Calculated properties

When SiO2 (amorphous) is measured, the electron mass is 0.5 m_e (film, tunnelling effective mass, thermally grown thin oxide, Fowler-Nordheim tunnelling). With DFT-r2SCAN, we obtain for beta-cristobalite SiO2 [#227] (uniaxial [001] strain of +2.4%) an electron effective mass of 0.60 m_e. Measurements on HfO2 (phase not stated) find a static permittivity of 25 (gate dielectric). With DFT-PBE, we obtain for rutile HfO2 [#136] an εs of 28.3. With DFT-PBEsol, we obtain for Cu1 O2 Sc1 [#194] (using the CuGaO2 cell parameters) an εs of 12.4. With DFT-r2SCAN, we obtain for F1 Mo1 P1 [#187] a density of states N(E) averaged over approximately EF ± 0.2 eV of 0.783 states/eV per atom, a near-EF spin polarization of 35.37 % and a maximum site-projected spin moment of 0.296 μ_B. In the lab, In (I4/mmm) shows a volume of 25.49 Å³/atom (diffraction). Calculations on In [I4/mmm] with DFT-r2SCAN yield a V/N of 26.3 A^3/atom. With DFT-PBEsol, we obtain for Hf1 Nb2 O6 [#139] a formation energy per atom of -2.83 eV per atom. Calculations on Mo1 Nb1 Se8 W2 [#187] (-4.5% biaxial strain in (0001), no Poisson relaxation) with GFN1-xTB (tight binding) yield a density of states N(E) averaged over approximately EF ± 0.4 eV of 0.314 states/eV per atom, a strain-induced change in total energy of 43.20 meV/atom and an avg. in-plane stress (+ = tension) of -8.812 GPa. Calculations on NaYbS2 [R-3m] (on the lattice of NaYbSe2) with mBJ+SOC (remark: doubtful) yield a directionally averaged hole effective mass (harmonic mean) of 0.812 m_e. With DFT-PBE, we obtain for La1 Li3 P1 Sb1 [#156] a V/N of 20.5 A^3/atom. With DFT-PBEsol, we obtain for a nanosheet of ordered MoS1.5Te0.5 (both in-plane lattice constants changed by -3%) a computed bandgap energy of 1.02 eV. With DFT-r2SCAN, we obtain for Hf8N5 [P-4m2] (+3.6% uniaxial strain along [001], other dimensions held) (remark: doubtful) a strain-induced change in total energy of 18.32 meV/atom. Calculations on ordered AlP0.25As0.75 [#25] (using the Ga4PAs3 cell parameters) with TPSS yield an electron effective mass of 0.30 m_e.